First-principles data

Task: estimate the r²SCAN result for Ru2CuPtO8 (No. 71) (remark: without LO-TO splitting).
Answer: top zone-centre optical mode 732 cm-1

Q: What does BEEF-vdW give for BaSnV2O8 (No. 164) (remark: without LO-TO splitting)?
A: The top zone-centre optical mode is 931 cm-1.

Q: What does HSE give for Rb2Sc2F4BrCl3 (No. 107)?
A: The compression modulus is 42 GPa.

Task: estimate the r²SCAN result for CaNb2O6 (No. 12) (+1% biaxial strain in the (001) plane).
Answer: static dielectric constant 16.0
In experiments on unstrained CaNb2O6 (Pbcn), the static permittivity is 22.8 (298 K, component 11, at 5-500 kHz).

Q: What does RS-DDH+SOC give for LaGaSe2 (No. 31)?
A: The calculated minimum direct band gap is 2.030 eV.

Task: estimate the HSE result for Ta3CrMo2 (No. 123) (on the lattice of Ta3WMo2).
Answer: calculated electronic band gap 0.00 eV

Task: estimate the B3PW91 result for K3SbTe3 (No. 160).
Answer: atomic volume 42.0 Å^3/atom
In the lab, K3SbTe3 (P213) shows a volume of 40.09 Å³/atom (diffraction).

Task: estimate the HSE result for MoNb2CN2 (No. 139).
Answer: near-Fermi-level density of states (DOS, window half-width ≈ 0.2 eV) 0.363 states/eV per atom